Computed values

ScAlO3 (scandium aluminate) (R3c, rhombohedral), uniaxial strain ε = +2.4% along [11-20] by PBE → cell volume per atom 10 A^3/atom [measured: unstrained ScAlO3 (Pnma): volume = 9.30 Å³/atom (293 K, diffraction)]